{"formula": "monoclinic Cu4Al2InBS8", "sg": "C2, no. 5", "case": "-1% biaxial strain parallel to (001)", "xc": "HSE", "theoretical bandgap [eV]": 2.67}
{"formula": "monoclinic intermetallic Au6In2Bi", "sg": "C2/m, no. 12", "xc": "DFT-LDA", "theoretical bandgap [eV]": 0.00}
{"formula": "SnGa2GeP4", "sg": "Fmm2", "case": "on the lattice of SnIn2GeP4", "xc": "DFT-LDA", "theoretical bandgap [eV]": 0.00}
{"formula": "Ba6MoWO12", "sg": "R-3", "case": "+2% biaxial strain in the (10-10) plane", "xc": "r²SCAN", "theoretical bandgap [eV]": 2.87}
{"formula": "tetragonal intermetallic Ti4WCu3", "sg": "P4/mmm, no. 123", "xc": "r²SCAN", "theoretical bandgap [eV]": 0.00}
{"formula": "orthorhombic intermetallic SrYMg4Co2", "sg": "Amm2, no. 38", "xc": "HSE", "theoretical bandgap [eV]": 0.00}
{"formula": "orthorhombic intermetallic AgCuCoSn", "sg": "Pmmm, no. 47", "case": "[010]–[100] shear strain: +1.5%", "xc": "HSE", "theoretical bandgap [eV]": 0.00}
{"formula": "monoclinic NaLiGaSbS4", "sg": "P2/m, no. 10", "xc": "HSE", "theoretical bandgap [eV]": 0.90}
{"formula": "Mg2CuGaSe4", "sg": "Ama2", "xc": "r²SCAN", "theoretical bandgap [eV]": 0.45}
{"formula": "orthorhombic Ga3AlPAs3", "sg": "Pmm2, no. 25", "xc": "r²SCAN+SOC", "theoretical bandgap [eV]": 1.38}
{"formula": "tetragonal calcium hafnium telluride Ca3Hf2Te7", "sg": "I4/mmm, no. 139", "xc": "BLYP", "theoretical bandgap [eV]": 0.00}
{"formula": "rhombohedral intermetallic Cu6Pb", "sg": "R-3m, no. 166", "xc": "HSE", "theoretical bandgap [eV]": 0.00}
{"formula": "orthorhombic Ba5SSe4", "sg": "Immm, no. 71", "xc": "HSE", "theoretical bandgap [eV]": 2.88}
{"formula": "rhombohedral In3Ga4P6As", "sg": "R3m, no. 160", "xc": "evGW0@r²SCAN", "theoretical bandgap [eV]": 1.67}
{"formula": "NaCl-type mercuric oxide", "case": "at 4 GPa", "xc": "HSE", "theoretical bandgap [eV]": 0.00, "measured": "HgO (Pnma) at ambient pressure: band gap = 2.19 eV (photoconductivity)"}
{"formula": "hexagonal intermetallic CePt2Zn3", "sg": "P6/mmm, no. 191", "xc": "MS1", "theoretical bandgap [eV]": 0.00}
{"formula": "chalcopyrite copper aluminum ditelluride", "case": "+3% biaxial strain parallel to (001)", "xc": "GLLB-SC", "theoretical bandgap [eV]": 2.18, "measured": "unstrained CuAlTe2 (I-42d): band gap = 2.18 eV (single crystal, 80 K, absorption edge from transmission and reflection)"}
{"formula": "tetragonal intermetallic CoPdCu4Zn6", "sg": "I4/mmm, no. 139", "xc": "vdW-DF3-opt1", "theoretical bandgap [eV]": 0.00}
{"formula": "tetragonal Cu2MgGeTe4", "sg": "I-4, no. 82", "xc": "B1WC", "remark": "doubtful", "theoretical bandgap [eV]": 0.77}
{"formula": "tetragonal intermetallic Fe2Pd12ZnHg", "sg": "I4/mmm, no. 139", "case": "AFM, alternating (101) planes", "xc": "r²SCAN", "theoretical bandgap [eV]": 0.00}
{"formula": "wolframite InTaO4", "sg": "P2/c", "case": "+2.25% shear strain between [100] and [010]", "xc": "r²SCAN", "theoretical bandgap [eV]": 4.21}
{"formula": "hexagonal tin magnesium fluoride SnMg2F6", "sg": "P-62m, no. 189", "xc": "HSE06@PBE", "theoretical bandgap [eV]": 5.19}
{"formula": "tetragonal sodium lanthanum titanate (NaLaTi2O6)", "sg": "P4/mmm, no. 123", "case": "+1.6% uniaxial deformation along [110], cell otherwise fixed", "xc": "revTPSS", "theoretical bandgap [eV]": 2.00}
{"formula": "cubic scandium iridium cobalt germanide ScIrCoGe", "sg": "F-43m, no. 216", "case": "at 15 GPa", "xc": "PBEsol+DMFT", "theoretical bandgap [eV]": 0.00}